Calculated properties

DFT (r2SCAN) predicts that a neutral Ti vacancy in Zr3Ti3GeSi2 (P31m) (27-atom cell, from the pure elements) has a formation energy of 2.87 eV.

DFT (r2SCAN) gives the Sb_Cd defect in Zn4CdSeTe4 (Cm, no. 8) (1 in 5) a net μ_spin per cell of 1 Bohr magnetons and a highest spin magnetic moment among all atomic sites of 0.336 Bohr magnetons.

r2SCAN+SOC predicts that the Cd_Zn defect in InZnLa (P6_3mc, no. 186) (1 in 8) has a density of electronic states g(E) within roughly 0.4 eV on either side of the Fermi level of 0.253 states/eV per atom.

hybrid DFT (HSE06) gives GaCo4Y2Ge3 (C222, no. 21) a density of electronic states g(E) within roughly 0.4 eV on either side of the Fermi level of 0.497 states/eV per atom.

hybrid DFT (HSE06) gives the Pt_B defect (site 2 of 4) in β-B3Si (1 in 24) a computed largest gap near EF of 0.475 eV and a computed energy separation between the highest filled and lowest empty states of 0.000 eV. In the lab, undoped B3Si (Imma) shows a band gap of 2.0 eV (diffuse reflectance).

hybrid DFT (HSE06) gives Rh4Cr3 (C2/m, no. 12) a density of electronic states g(E) within roughly 0.2 eV on either side of the Fermi level of 0.739 states/eV per atom.

hybrid DFT (HSE06) gives a (100)-oriented surface of Al3Ga2Mg2 (C2/m, no. 12) (14.2 Å film) (remark: doubtful: it includes the strain energy of another functional's geometry) a surface formation energy of 0.75 J m-2.

HISS predicts that the (001) surface of SrReF6 (Fm-3m) (13.0 Å film) has a highest spin magnetic moment among all atomic sites of 1.844 Bohr magnetons.

hybrid DFT (HSE06) gives the V_Nb^{0} defect (16-fold site) in Nb4Ta2Si5 (C2/c, no. 15) (44-atom cell) a density of electronic states g(E) within roughly 0.4 eV on either side of the Fermi level of 0.363 states/eV per atom.

DFT (r2SCAN) gives Au2Mn (Pnma, no. 62) a density of electronic states g(E) within roughly 0.4 eV on either side of the Fermi level of 0.387 states/eV per atom and a highest spin magnetic moment among all atomic sites of 4.377 Bohr magnetons. Measurements on Au2Mn (I4/mmm) find an ordered moment of 3.6 μB (powder, for Mn, 0 K, neutron diffraction).

hybrid DFT (HSE06) predicts that the V_N^{0} defect in WMnN2 (P6_3/mmc, no. 194) (32-atom cell, from the pure elements) (remark: doubtful: it includes the strain energy of another functional's geometry) has a formation energy of 1.89 eV.

hybrid DFT (HSE06) gives the (001) surface of NaSO4 (P-1) (5.8 Å film) a computed min. direct gap of 6.788 eV.

DD-RSH-CAM gives BeK4As2 (R-3m, no. 166) a computed largest gap near EF of 2.213 eV and a computed energy separation between the highest filled and lowest empty states of 2.213 eV.

hybrid DFT (HSE06) gives the (110) surface of Zr2NbPd (P4/mmm) (7.1 Å film) a work function of 4.07 eV.

BEEF-vdW predicts that a (100)-oriented surface of Pd6LaTe2 (I4mm, no. 107) (6.2 Å film) (remark: doubtful: it includes the strain energy of another functional's geometry) has a surface formation energy of 0.86 J m-2.

DFT (r2SCAN) predicts that the Te_Pd^{0} defect (next to 2 Sb and 4 Te) in Pd2SbTe3 (P-3, no. 147) (36-atom cell, from the pure elements) has a formation energy of 1.64 eV.